Task: estimate the PBEsol result for Hg4Mg5ZnS4Te6 [Pm].
Answer: formation energy -0.55 eV per atom

Task: estimate the HSE06 result for a sheet of GeBiSbTe4.
Answer: calculated band gap 1.24 eV

Q: What does PBEsol+D3 give for the (110) surface of thortveitite-type In2Ge2O7 [C2/m] (16.0 Å film)?
A: The ionization energy is 7.29 eV.

Task: estimate the r2SCAN+D3(BJ) result for an isolated sheet of α-TiCl3 [R-3] (1 layer).
Answer: electron affinity (EA) 5.05 eV

Task: estimate the PBEsol result for a thin (010)-oriented layer of FeTe2 (about 9 Å thick, with S for the outermost Te).
Answer: electronic density of states near the Fermi level (within about 0.2 eV) 0.678 states/eV per atom, spin polarisation near the Fermi level -7.65 % and maximum local spin moment 0.252 μB

Task: estimate the PBE result for the (1 0 0) surface plane of bridgmanite (MgSiO3) (9.9 Å film).
Answer: electron affinity (EA) 2.95 eV

Task: estimate the rSCAN result for a substitutional I impurity at the Te site (ITe) (site 2 of 2) in Ba2GeSe2Te2 [P21/m] (1 in 8) (remark: doubtful: it includes the strain energy of another functional's geometry).
Answer: energy of substitution -0.21 eV

Task: estimate the PET-OMAD-S (machine-learned potential) result for orthorhombic perovskite BaZrS3.
Answer: formation energy -1.89 eV per atom

Q: What does HSE06 give for YAlO3 [R32]?
A: The calculated largest Eg near the Fermi energy is 5.870 eV and the calculated electronic gap between occupied and empty levels is 5.870 eV.

Task: estimate the LDA result for Be4SeS3 [P-43m].
Answer: atomic volume 14.5 A^3/atom

Q: What does PET-OMAD-S (machine-learned potential) give for wurtzite InP(10-10) surface [P63mc] (14.4 Å film)?
A: The surface energy σ is 0.61 J/m2.
As measured, InP (F-43m) has a surface energy of 0.86 J/m² ((110) face, fracture surface energy).

Task: estimate the non-SCC DFTB+LJ (tight binding) result for an isolated sheet of rhombohedral graphite (C) (4 layers) (remark: doubtful: it includes the strain energy of another functional's geometry).
Answer: energy of cleavage 0.62 J/m2

Task: estimate the SevenNet-l3i5 (machine-learned potential) result for Li2ClF(1 1 0) surface [P4/mmm] (11.9 Å film) (remark: doubtful: the cells may differ in a second way, such as a distortion that only some of them made, so their differences needn't come from the stated change).
Answer: surface energy σ -0.14 J/m2

Task: estimate the r²SCAN result for InGa2Sb3 [I-4m2].
Answer: formation energy -0.22 eV per atom

Q: What does SevenNet-0 (machine-learned potential) give for a neutral Ga-on-Sb antisite defect (GaSb) (next to 3 Ga and 1 In) in ordered In0.5Ga0.5Sb [P1] (36-atom cell, from the pure elements)?
A: The formation energy is 0.67 eV.

Q: What does PBEsol give for a neutral Ca-site vacancy (VCa) in Ba2CaWO6 [I4/m] (40-atom cell)?
A: The mean radial displacement of the defect's first coordination shell (positive outward) is 0.045 Å and the greatest distance moved by any host atom is 0.172 Å.

Q: What does PBEsol give for neutral interstitial H (H_i) in wurtzite ZnO (36-atom cell, O-rich)?
A: The formation energy is 0.99 eV.

Task: estimate the PBEsol result for HfVO4 [Cmmm].
Answer: lattice parameter a 6.527 Å, lattice parameter b 6.589 Å and length of lattice vector c 3.081 Å

Q: What does r²SCAN give for Ga2Al4P2SbAs3 [P1]?
A: The mean Sb–neighbor distance (4 nearest neighbors) is 2.607 Å.

Q: What does LDA give for In(1 1 1) surface [Im-3m] (6.6 Å film) (remark: doubtful: it includes the strain energy of another functional's geometry)?
A: The surface energy σ is 0.51 J/m2.
Experiment gives In (I4/mmm) a mean surface energy of 0.63 J/m² (generally measured just below the melting point).

Task: estimate the HSE06@PBE result for ordered GaTe0.5Se0.5 [R3m] (remark: doubtful: the step to a band edge, which was taken from another method's bands, may not hold here).
Answer: calculated band gap 0.64 eV
In the lab, GaTe0.5Se0.5 (alloy, monoclinic, C2/m) shows a band gap of 1.8 eV (nanostructure, photoluminescence).

Q: What does PBEsol give for YHoN2 [P4/mmm]?
A: The atomic volume is 14.1 A^3/atom.

Q: What does PBE give for a substitutional Au impurity at the Zn site (AuZn) (site 1 of 2) in 4H-ZnS (1 in 16)?
A: The lattice parameter a is 3.849 Å, the length of lattice vector c is 12.69 Å, the ⟨d⟩ from the doped site to its 4 NNs is 2.474 Å and the volume change per atom is 0.889 %.

Task: estimate the LDA result for ordered InAs0.5P0.5 [P-4m2] (remark: doubtful: it includes the strain energy of another functional's geometry).
Answer: mixing energy relative to InP and InAs in the F-43m structure 6.160 meV/atom

Q: What does PBE give for Au(0 0 1) surface [Fm-3m] (6.1 Å film) (remark: doubtful: it includes the strain energy of another functional's geometry)?
A: The surface energy σ is 0.91 J/m2.
Experiment gives Au (Fm-3m) a mean surface energy of 1.41 J/m² (near melting point).

Q: What does PBE give for Pt2CuAl6 [P-3m1]?
A: The incompressibility is 114 GPa.

Q: What does MACE-MPA-0 (machine-learned potential) give for ordered AlP0.5Sb0.5(11-20) surface [P3m1] (8.2 Å film)?
A: The surface energy σ is 0.44 J/m2.

Task: estimate the HSE06@PBE result for ordered Ge0.5Si0.5O2(0 1 0) surface [P21/c] (6.6 Å film).
Answer: ionization energy 9.86 eV

Q: What does HSE06 give for the (110) surface of zinc-blende HgSe [F-43m] (15.5 Å film)?
A: The ionization energy is 5.79 eV.
Experimentally, HgSe (F-43m) has an ionisation energy of 5.8 eV (photoelectric threshold).

Task: estimate the MEAM (force field) result for face-centered cubic Pd(0 0 1) surface (11.6 Å film).
Answer: surface energy σ 1.73 J/m2
In experiments on Pd (fcc, Fm-3m), the mean surface energy is 2.1 J/m².

Task: estimate the r²SCAN result for ThCr2Si2-type LaNi2As2(1 0 1) surface (7.6 Å film).
Answer: WF 4.54 eV

Task: estimate the PBE result for ScHfCN [R3m].
Answer: lattice parameter a 3.250 Å and length of lattice vector c 15.95 Å